Simulation summary

Calculations on the (221) surface of MgZr3 (Pm-3m) with DFT-r2SCAN yield a work function of 3.58 eV.

With r²SCAN, from the Fermi surface, we obtain for Al3Ir4Li (#229) a mean plasma frequency of 6.73 eV.

With r²SCAN+rVV10, we obtain for I8Mg3Na2 (#166) a bulk modulus of 20 GPa.

With DFT-HSE06, we obtain for Ba2Nb2O7 (#63) a theoretical band gap of 3.94 eV.

Calculations on Th3P4-type La3Se4 with r²SCAN+rVV10 yield an elongation of the equilibrium shape of 1, a flatness of the equilibrium shape of 1, a mean surface energy of the equilibrium shape of 0.81 J/m², a formation energy of a 5 nm particle of -2.162 eV per atom and a sphericity of the equilibrium shape of 0.97.

Calculations on ordered Mg0.875Cd0.125Ta2O6 (#69) with a learned potential, harmonic, on a structure that the potential relaxed and DFT didn't yield a lowest optical phonon at Γ (negative if imaginary) by a learned potential of -32 cm⁻¹, a highest phonon at Γ without the LO shift by a learned potential of 907 cm⁻¹, a lowest phonon among the waves that double the cell (negative if imaginary) by a learned potential of -30 cm⁻¹, a most imaginary phonon (negative, or 0 if there is none) by a learned potential of -32 cm⁻¹ and a top of the phonon spectrum by a learned potential of 914 cm⁻¹.

With DFT (LDA), we obtain for Ca4Cu3Pd (#25) a shear modulus of 23 GPa and a Young's modulus of 61 GPa.

Calculations on ZrMn4Ni15 (P4/mmm) with DFT-r2SCAN yield a density of 8.58 g/cm³, an energy above competing phases of 22 meV/atom, a cohesive energy of 4.65 eV/atom and a states at Fermi level of 0.40 per eV per atom.

Calculations on Ba7FeNb4V4O24 (C2) with DFT-HSE06 yield a density of 6.26 g/cm³ and an energy above competing phases of 38 meV/atom.

With r²SCAN, with the LDA for the positron, we obtain for Si4Ti5 (#92) a positron lifetime in the perfect crystal of 141 ps.

With r²SCAN+rVV10, we obtain for the (100) surface of Sc2MoO6 (P42/mnm) a surface energy of 1.21 J/m2.

With derived from a search for surface states (r²SCAN), we obtain for AgScSe2 (#164) a share of the crystal's semilocal gap that the face keeps of 100 %.

With DFT (LDA), we obtain for GeNbSb (#129) a theoretical band gap of 0.00 eV.

Calculations on CuNb3O8 (C2/m) with r²SCAN+rVV10 yield a volume of 16.3 Å³/atom. When CuNb3O8 (P21/c) is measured, the volume is 11.67 Å³/atom (diffraction).

With r²SCAN+rVV10, we obtain for Zr5Sn3O (P63/mcm) (face: (0 0 1)) a surface energy of the lowest termination of (001) of 1.21 J/m² and a work function of the lowest termination of (001) of 4.08 eV.

Calculations on AsLa2Sn(010) surface (#63) with DFT-r2SCAN (remark: on the La side of (010), next to La and Sn) yield a barrier to splitting gaseous H2 in r2SCAN of 0.357 eV, a barrier to splitting adsorbed H2 in r2SCAN of 0.49 eV, a transition-state energy for splitting H2 in r2SCAN of 0.36 eV and an energy of H2's fragments side by side in r2SCAN of 0.25 eV.